DFT results

formula & space group & system & theory & remark & result & expt. \\
\hline
AlB$_4$P$_5$ & Cm & Va$_\text{P}^{0}$ center (site 4 of 5), 30-site supercell, all Δμ = 0 relative to the elemental phases & PET-OMat-S (machine-learned potential) & - & defect formation energy 5.15 eV & - \\
LiH & R-3m & neutral Li vacancy, under -2.4% of biaxial strain in the (111) plane, 54-atom cell, H-rich & MACE-MPA-0+D3(BJ) (machine-learned potential) & - & defect formation energy 0.46 eV & - \\
Ag$_2$AlGaTe$_4$ & I-4 & Va$_\text{Ag}^{0}$ center (site 2 of 2), 32-site supercell, all Δμ = 0 relative to the elemental phases & PET-OMAD-S+D3(BJ) (machine-learned potential) & - & defect formation energy 0.00 eV & - \\
InO$_3$Sc(11-20) & R3c & 10.8 Å thick & vdW-DF & - & conduction band minimum below the vacuum level 4.46 eV & - \\
AuCu5Sn6 & P-3m1 & In substituting for Sn (site 3 of 3), 16.7% In & r²SCAN & - & near-Fermi-level density of states (DOS, window half-width ≈ 0.4 eV) 0.335 states/eV per atom & - \\
C$_5$GeSi$_6$ & Pmm2 & - & rSCAN & - & near-Fermi-level density of states (DOS, window half-width ≈ 0.4 eV) 0.077 states/eV per atom & - \\
AsGa$_2$I & Cm & - & rVV10 & - & average volume per atom 29.7 Å3/atom & - \\
Al$_2$AsP(010) & Cm & 17.9 Å thick & PBE0@PBE & - & conduction band minimum below the vacuum level 3.92 eV & - \\
SSeZr & - & 2D slab & HSE & - & calculated band gap E$_g$ 1.39 eV & - \\
Li$_3$Ni$_2$O$_8$Ti$_2$ & C2/m & Co$_\text{Ni}$ center (site 1 of 2), 1 of 4 replaced & LDA & - & lattice parameter along the a axis 9.832 Å; lattice constant b 5.768 Å; cell length c 5.780 Å; average of the 6 shortest interatomic distances from the doping site 1.889 Å; ΔV$_{atom}$/V$_{atom}$ -0.490 % & - \\
Li3CrO4 & Pmn21 & neutral Li-on-Cr antisite, 32-atom cell & GGA-PBEsol & - & mean outward relaxation of the nearest neighbours around the defect 0.201 Å; maximum host-atom displacement 0.823 Å & - \\
SiGe & Imm2 & Sb substituting for Ge, under +1.2% of biaxial strain in the (110) plane, 1 in 16 & GGA-PBE & doubtful: it includes the strain energy of another functional's geometry & substitution energy 1.15 eV & - \\
Ga$_2$SSe & P-6m2 & Cd$_\text{Ga}$ center (next to 1 Ga and 3 Se), 1 of 16 replaced & LDA & doubtful: the moment doesn't fit the electron count, so bands are partly filled on this k-mesh & net μ$_{spin}$ per cell 0.556 Bohr magnetons; maximum site-projected spin moment 0.029 Bohr magnetons & - \\
CoNiAsSb & P3m1 & (11-20) surface, 5.6 Å film & GGA-PBEsol & - & E$_{surf}$ 1.33 J/m^2 & - \\
Sr3AsBr3 & Pm-3m & - & LDA & - & ΔE$_f$ -2.06 eV/atom & - \\
BiSb7Te12 & R3m & sheet, 2 layers & PBE+D3(BJ) & - & cleaving energy 0.48 J/m^2 & - \\
Ni2Cu3 & R-3m & (10-11) surface, 8.6 Å film & GGA-PBEsol & - & vacuum work function 4.81 eV & - \\
quartz-type germanium oxide & - & - & MACE-MPA-0 (machine-learned potential) & - & average volume per atom 14.4 Å3/atom & volume = 13.54 Å³/atom (298 K, diffraction) \\
normal spinel Zn2SnO4 & Fd-3m & - & GGA-PBE & - & lattice parameter along the a axis 8.756 Å & a = 8.61 Å (spinel) \\
Sn3Si5 & R3m & Al substituting for Sn (site 1 of 3), 1 in 12 & r²SCAN & - & near-Fermi-level density of states (DOS, window half-width ≈ 0.4 eV) 0.104 states/eV per atom & - \\
Ge$_2$Sn(11-20) & P-3m1 & 4.2 Å thick hydrogen-passivated film & r²SCAN & - & conduction band minimum below the vacuum level 3.15 eV & - \\
Mg3ZnSe4 & P-43m & - & GGA-PBE & - & average volume per atom 26.1 Å3/atom & - \\
CdCoGeNi(110) & P4mm & 4.0 Å thick & MACE-MPA-0 (machine-learned potential) & - & E$_{surf}$ 0.90 J/m^2 & - \\
GaAlS3 & C2/m & - & PET-MAD-S 1.6 (machine-learned potential) & - & lowest ω$_{opt}$(Γ) (< 0 if imaginary) -31.72 cm-1 & - \\
FeSi-type ruthenium monosilicide & - & Ni$_\text{Ru}$ center, 1 of 16 replaced & GGA-PBE & - & lattice parameter along the a axis 4.722 Å; average of the 13 shortest interatomic distances from the doping site 2.672 Å; ΔV$_{atom}$/V$_{atom}$ -0.878 % & - \\
CSnTeZn(11-20) & R3m & 5.6 Å thick & GGA-PBEsol & - & vacuum work function 4.07 eV & - \\
GaInN$_2$ & P3m1 & - & GFN1-xTB (tight binding) & - & average volume per atom 15.0 Å3/atom & - \\
GeO$_4$Si(110) & C222$_1$ & 10.0 Å thick & HSE06@PBE & - & ionization potential (IP) 9.41 eV & - \\
cadmium(II) iodide (CdI$_2$) & R3m & 2D slab, 2-layer-thick film & LDA & - & ionization potential (IP) 6.45 eV & - \\
AsP & R3m & - & r²SCAN+D3(BJ) & - & compression modulus 56 GPa & - \\
AlAs$_2$In$_2$Sb & P3m1 & - & GGA-PBEsol & - & lattice parameter along the a axis 4.330 Å; cell length c 10.56 Å; crystallographic density D$_x$ 5.115 g cm⁻³; average nearest-neighbor distance 2.580 Å; minimum distance between any two atoms 2.454 Å & - \\
C$_2$MoTa(11-20) & P-6m2 & 5.9 Å thick & GGA-PBEsol & - & E$_{surf}$ 3.35 J/m^2 & - \\